Computed values

Calculations on AgSr$_2$ [Pnnm, no. 58] with HISS yield a volume of 45.5 Å^3/atom.
Calculations on SSe$_2$Zr$_3$ [R32, no. 155] with HSE06 yield a volume of 19.0 Å^3/atom.
With EAM (force field), we obtain for TaW4Ti [Cmm2] (remark: without LO-TO splitting) a highest optical phonon frequency at Γ of 254 cm^-1.
With HSE06, we obtain for CsIrTe$_2$ [P$\bar{3}$m1, no. 164] (remark: without LO-TO splitting) a highest optical phonon frequency at Γ of 184 cm^-1.
Calculations on Ga2TeSSe [Cc, No. 9] with HSE06 yield a theoretical direct band gap of 2.671 eV.
With HSE06, we obtain for As$_2$Mg$_4$O [I4/mmm, no. 139] a volume of 16.5 Å^3/atom.
With PET-OMat-S (machine-learned potential), we obtain for Hg$_2$Pb$_2$Te$_7$Zn$_3$ [R3m, no. 160] (remark: without LO-TO splitting) a highest optical phonon frequency at Γ of 158 cm^-1.
Calculations on Pb$_2$Rh [I4/mcm, no. 140] (on the lattice of RhSn2) with MS-B86bl yield an electronic density of states near the Fermi level (within about 0.2 eV) of 0.430 states/eV per atom.
Calculations on cubic strontium chloride with PET-MAD-S 1.6+D3(BJ) (machine-learned potential) yield a volume of 28.0 Å^3/atom. In experiments on SrCl2 (Fm-3m), the volume is 28.30 Å³/atom (diffraction).
With PET-OMAD-S (machine-learned potential), we obtain for SnHg2ZnS4 [I-42m] (remark: without LO-TO splitting) a highest optical phonon frequency at Γ of 293 cm^-1.
Calculations on CsHNi [Cmcm, no. 63] with HSE06 (remark: without LO-TO splitting) yield a highest optical phonon frequency at Γ of 1539 cm^-1.
Calculations on W3VCN [Imm2] with PBEsol yield an elastic Debye temperature θ$_D$ of 512.8 K.